{"compound": "orthorhombic Ti3Sn", "system": "-4.5% (001) biaxial strain", "method": "DFT-HSE06", "DOS near EF (about ±0.2 eV) [states/eV per atom]": 0.586, "strain energy [meV/atom]": 68.27, "average in-plane stress (σxx + σyy)/2 (tensile > 0) [GPa]": -15.11}
{"compound": "In5Ga3Se7S", "space_group": "P3m1", "system": "+0.8% biaxial strain in the (0001) plane", "method": "MACE-MPA-0+D3(BJ) (machine-learned potential)", "strain energy [meV/atom]": 1.050, "average in-plane stress (σxx + σyy)/2 (tensile > 0) [GPa]": 0.744}
{"compound": "Pb5S2SeTe2", "space_group": "I4mm, No. 107", "system": "+1.6% (110) biaxial strain", "method": "LAK", "me* [mₑ]": 1.26}
{"compound": "Ta4InC2As", "space_group": "P-6m2", "method": "r2SCAN+SOC", "cell volume per atom [Å3/atom]": 14.9}
{"compound": "HgMg4Se2Te3", "space_group": "R3m", "method": "SOGGA", "calculated band gap [eV]": 0.72}
{"compound": "HfSeTe", "space_group": "C2, No. 5", "method": "r2SCAN+rVV10", "remark": "doubtful: it includes the strain energy of another functional's geometry", "E_f [eV per atom]": -1.06}
{"compound": "C10H6B2F4N4", "space_group": "C2/m, No. 12", "method": "HSE06+D3", "cell volume per atom [Å3/atom]": 10.5, "lab value": "volume = 11.02 Å³/atom (295 K, diffraction)"}
{"compound": "Li2OsRuF12", "space_group": "C2", "method": "SevenNet-0 (machine-learned potential)", "lowest zone-center optical phonon frequency (negative if imaginary) [1/cm]": 56.82}
{"compound": "Al4NP2As", "space_group": "Pmm2, No. 25", "method": "mBEEF", "me* [mₑ]": 0.27}
{"compound": "Ga4BP5", "space_group": "R3m, No. 160", "system": "6 GPa", "method": "r2SCAN+D3(BJ)", "cell volume per atom [Å3/atom]": 17.3}
{"compound": "RuCoNiSi6", "space_group": "Imm2", "system": "at 3 GPa", "method": "DFT-r2SCAN", "calculated band gap [eV]": 0.00}
{"compound": "HgGeSe", "space_group": "P3m1", "method": "DFT-HSE06", "calculated band gap [eV]": 0.00}
{"compound": "carbon ditelluride", "space_group": "Pbcn, No. 60", "method": "HSE06+D3", "remark": "without LO-TO splitting", "ω_max(Γ) [1/cm]": 1147}
{"compound": "FePd3Cu", "space_group": "Cmcm, No. 63", "method": "EAM (force field)", "cell volume per atom [Å3/atom]": 13.7}
{"compound": "MoSn3S6Se2", "space_group": "C2/m, No. 12", "system": "2 GPa", "method": "MACE-MPA-0 (machine-learned potential)", "cell volume per atom [Å3/atom]": 23.0}
{"compound": "ZnNi5", "space_group": "P6/mmm, No. 191", "method": "PET-OMat-S (machine-learned potential)", "lowest zone-center optical phonon frequency (negative if imaginary) [1/cm]": -115.2}
{"compound": "Cr3Ge", "space_group": "Fm-3m", "method": "vdW-DF-cx", "total magnetic moment per atom [Bohr magnetons per atom]": 0.43}
{"compound": "CoPd4Ni2Cu", "space_group": "P4mm, No. 99", "method": "DFT-r2SCAN", "remark": "doubtful: the result may have an error that comes from the set-up or the analysis", "lowest zone-center optical phonon frequency (negative if imaginary) [1/cm]": -87.98}
{"compound": "AgCu2I4", "space_group": "P-42m, No. 111", "system": "-1% (110) biaxial strain", "method": "GFN1-xTB (tight binding)", "cell volume per atom [Å3/atom]": 32.8}
{"compound": "AgCuAu2Sn2", "space_group": "Immm, No. 71", "system": "under uniaxial strain of -1% in the [100] direction", "method": "PET-OMat-S (machine-learned potential)", "cell volume per atom [Å3/atom]": 19.8}
{"compound": "Na6CrFeSi2C2O14", "space_group": "Pm, No. 6", "method": "MACE-MPA-0 (machine-learned potential)", "remark": "not the ground state", "cell volume per atom [Å3/atom]": 12.1}
{"compound": "3R-silver aluminate", "system": "under uniaxial strain of -1.6% in the [1-100] direction", "method": "DFT-HSE06", "cell volume per atom [Å3/atom]": 10.9, "lab value": "unstrained AgAlO2 (P63/mmc): volume = 11.09 Å³/atom (diffraction)"}
{"compound": "HfPdRuGa", "space_group": "F-43m, No. 216", "method": "DFT-PBEsol", "lowest zone-center optical phonon frequency (negative if imaginary) [1/cm]": 151.6}
{"compound": "In3Ga3P2As4", "space_group": "P3m1", "system": "+1.6% biaxial strain in the (11-20) plane", "method": "DFT-PBEsol", "cell volume per atom [Å3/atom]": 25.0}
{"compound": "NiCu", "space_group": "Pm-3m, No. 221", "method": "CHGNet 0.3.0 (machine-learned potential)", "cell volume per atom [Å3/atom]": 11.2}
{"compound": "BaNa2GeSSe3", "space_group": "P1, No. 1", "method": "DFT-r2SCAN", "hole eff. mass (directional harmonic avg.) [mₑ]": 1.139, "energy relative to the ordered Cm structure [meV/atom]": -3.421}
{"compound": "Fe7InCN", "space_group": "P42/mmc, No. 131", "method": "DFT-PBEsol", "cell volume per atom [Å3/atom]": 10.5}
{"compound": "hexagonal zinc indium sulfide", "space_group": "P-3m1, No. 164", "method": "rev-vdW-DF2", "calculated direct band gap [eV]": 0.257, "lab value": "ZnIn2S4 (hexagonal, P63mc): band gap = 2.4 eV (powder, UV-vis diffuse reflectance)"}
{"compound": "RbNCO", "space_group": "R3m, No. 160", "system": "same cell size and shape as KNCO", "method": "PET-MAD-S 1.6 (machine-learned potential)", "lowest zone-center optical phonon frequency (negative if imaginary) [1/cm]": 147.2}
{"compound": "WCu8", "space_group": "I4/mmm, No. 139", "system": "same cell size and shape as WIr8", "method": "DFT-r2SCAN", "calculated band gap [eV]": 0.00}
{"compound": "TaCoGe2", "space_group": "P4/nmm", "method": "DFT-r2SCAN", "E_f [eV per atom]": -0.17}
{"compound": "lead carbonate", "space_group": "R32, No. 155", "method": "CHGNet 0.3.0 (machine-learned potential)", "cell volume per atom [Å3/atom]": 15.6, "lab value": "PbCO3 (Pnma): volume = 13.54 Å³/atom (diffraction)"}